DFT results

Crystal & Space group & System & lab value & Functional & Remark & Result \\
\hline
Cu$_5$Ir & Cmmm & - & - & PBEsol & - & formation energy 0.09 eV atom⁻¹ \\
FeTlO3 & R-3 & - & FeTlO3 (Pnma): volume = 11.28 Å³/atom (diffraction) & PBEsol & doubtful: it relaxed to a cell whose proportions differ from the given one's by over 8% & volume 13.8 A^3/atom \\
WPt$_7$ & Fm$\bar{3}$m & - & - & r2SCAN & - & volume 15.3 A^3/atom \\
SnGe$_5$ & Cm & P = 2 GPa & - & LAK & doubtful: so small a gap may close between the k-points & calculated energy band gap 0.06 eV \\
Ni$_3$Cu$_6$Sn$_2$Bi & P3m1 & - & - & HSE03 & - & volume 14.3 A^3/atom \\
PdSe & P6$_3$/mmc & - & - & MACE-MPA-0 (machine-learned potential) & - & compression modulus 113 GPa \\
Nb$_5$Zn & P4/mmm & - & - & PBEsol & - & D(E) averaged from about 0.2 eV below to about 0.2 eV above E$_F$ 1.037 states/eV per atom \\
Ni$_5$Cu$_4$Bi$_2$Sb & P3m1 & keeping the Ni$_5$Cu$_4$Sn$_2$Sb lattice & - & vdW-DF3-opt1 & - & D(E) averaged from about 0.4 eV below to about 0.4 eV above E$_F$ 0.499 states/eV per atom \\